HSE06@PBE predicts that LiF [Fm-3m] has a calculated E_g of 11.4 eV. In experiments on it, the band gap is 14.2 eV. DFT (PBEsol) gives ordered Sc₀.₅Ga₀.₅N [P3m1, No. 156] (+1.5% (0001) biaxial strain) a polycrystalline shear modulus in the Voigt-Reuss-Hill approximation of 56.35 GPa, a Young's modulus E in the Hill approximation of 149.6 GPa, a single-crystal elastic constant C11 of 247.2 GPa, a single-crystal elastic constant C12 of 115.6 GPa and a single-crystal elastic constant C13 of 115.6 GPa. DFT (PBE) gives Al2 Cu1 Ru3 [P3̄m1, No. 164] (fixed NbRu₃Al₂ cell) a calculated E_g of 0.0 eV. MS2 predicts that Au1 Be1 [Pm3̄m, No. 221] has a calculated E_g of 0.0 eV. In experiments on Au1 Be1 (P213), the band gap is 0 eV (a metal, no gap). DFT (PBEsol) gives Hf1 Mo1 N2 [P6̄m2, No. 187] an orientation-averaged ρλ product of 9.432 10⁻¹⁶ Ω m², a ρ_0λ within the basal plane of 8.646 10⁻¹⁶ Ω m², a ρ_0λ along c of 11.53 10⁻¹⁶ Ω m², a ν (Hill average) of 0.313, a longitudinal sound velocity v_l (polycrystalline) of 6.415 km s⁻¹ and a polycrystalline transverse sound velocity of 3.347 km s⁻¹. DFT (PBEsol) predicts that Al1 B1 P2 [P4̄m2, No. 115] has a length of lattice vector a of 3.472 Å, a cell length c of 5.221 Å, a crystallographic density D_x of 2.631 g/cm³, an average nearest-neighbor distance ⟨d_NN⟩ of 2.112 Å, a minimum first-shell coordination distance d_min of B of 2.044 Å and a longest B–neighbour distance in the first coordination sphere of 2.044 Å. AM05 predicts that hexagonal VB₂ (uniaxial [112̄0] strain of +1.5%, laterally clamped) has an electronic density of states near the Fermi level (within about 0.2 eV) of 0.395 states/eV per atom, an average Fermi velocity of 4.969 10⁵ m/s, an intraband plasma frequency ω_p (isotropic average) of 6.094 eV, an orientation-averaged ρλ product of 7.169 10⁻¹⁶ Ω m², a strain energy per atom of 3.629 meV per atom and a uniaxial stress σ (positive in tension) of 10.23 GPa. DFT (PBEsol) gives wurtzite InN [P63mc] (-0.8% biaxial strain in the (0001) plane) a single-crystal elastic constant C44 of 46.01 GPa, a strain energy per atom of 1.609 meV per atom, a mean biaxial stress (tension positive) of -2.054 GPa, a ν (Hill average) of 0.332, a longitudinal sound velocity v_l (polycrystalline) of 5.524 km s⁻¹ and a polycrystalline transverse sound velocity of 2.772 km s⁻¹. In experiments on InN (P63mc), the C44 is 55 GPa (film, grazing-incidence inelastic x-ray scattering).